Formula  Space group  Case  measured  Functional  Remark  Result
KRhSe2  R-3m, rhombohedral  -  -  G0W0 from r²SCAN (with r²SCAN's spin-orbit coupling added)  -  calculated least direct gap by G0W0 with spin-orbit coupling 1.58 eV; calculated excess of the least direct gap over the band gap by G0W0 with spin-orbit coupling 0.16 eV
Sr16PdSn7O32  P2/m, monoclinic  (100) slab  -  r2SCAN  -  surface energy 1.1 J/m²
Zr2N2Te  P-3m1, trigonal  -  -  r²SCAN+rVV10  -  shear modulus 74 GPa; Young's modulus 191 GPa
Rh2BiSb  P21/m, monoclinic  (001) slab  -  r2SCAN  on (001), with the saddle 0.04 eV below the gas  barrier to splitting gaseous H2 in r2SCAN 0 eV
Ti7V2Sn2C6N2  P-3m1, trigonal  -  -  r2SCAN  the magnetic order is undecided  net magnetic moment 0.1 μB per atom
LaBi6SbS12  P21/m, monoclinic  -  -  r²SCAN+rVV10  -  volume 25 Å³ per atom
Cs2MgTiO4  Pca21, orthorhombic  (100) slab  -  r²SCAN+rVV10  -  surface energy 0.9 J/m²
LaNi2SbP  P4/nmm, tetragonal  -  -  r2SCAN  -  volume 18 Å³ per atom
Pt6CuGa  Fm-3m, cubic  (110) slab  -  r2SCAN  -  work function 5.0 eV
Ti3CN2  I4/mmm, tetragonal  (110) slab  -  r2SCAN  -  surface energy 1.6 J/m²
Pb2RhTaO6  Fm-3m  -  -  r2SCAN  -  shear modulus 78 GPa; Young's modulus 206 GPa
W24Mo3TcGeAs  P4mm, tetragonal  -  -  r2SCAN  -  shear modulus 150 GPa; Young's modulus 381 GPa
Cs2KYH6  Fm-3m  -  -  an estimate of Ce³⁺'s light (r²SCAN+U ΔSCF and a learned potential's force constants, scaled to measurement)  -  estimated energy of Ce³⁺'s 5d-4f emission 1.91 eV
Al5As3S3  Pna21, orthorhombic  point defect Ge_As  -  r²SCAN+rVV10, against HSE06's band edges  -  dopant acceptor level above the valence-band top 1.03 eV; defect's deepest level, from the nearer band edge 1.03 eV
BiO(AsO4)  C2/c  (11-2) surface  -  r²SCAN+rVV10  -  semilocal ionisation energy 7.71 eV; semilocal electron affinity 6.28 eV
Mn8Ge2B3  Pmmn  -  -  r2SCAN  -  formation energy -0.3 eV per atom
MgCoSi  Pnma  -  -  r2SCAN  -  volume 14 Å³ per atom
CuPd2Te2  C2, monoclinic  -  -  r2SCAN  -  density 8.40 g/cm³; energy above competing phases 49 meV/atom; cohesive energy 3.58 eV/atom; states at Fermi level 0.52 per eV per atom
Ru3GaAs2  Pnma, orthorhombic  -  -  r²SCAN+rVV10  -  bulk modulus 202 GPa
Tm3Al5O12  Pm  -  Tm3Al5O12 (garnet, Ia-3d): density 6.476 g/cm³  r2SCAN  -  density 7.16 g/cm³; energy above competing phases 97 meV/atom
Hf2Pt2SnGe  I-42d, tetragonal  -  -  the study of doping limits (r²SCAN+rVV10, against HSE06's band edges)  -  n-type doping limit below the conduction-band bottom -0.21 eV
CdSe3I2  P-1  -  -  r²SCANh  -  formation energy -0.3 eV per atom
Lu2Mg3O6  C2/m  -  -  PBE0  -  calculated least direct gap 6.50 eV; density 6.60 g/cm³; energy above competing phases 144 meV/atom
Mg2GaSbN4  Pc  Zn on Ga's site  -  r²SCAN+rVV10, against HSE06's band edges  -  Zn's acceptor level above the valence-band top 0.89 eV; defect's deepest level, from the nearer band edge 0.89 eV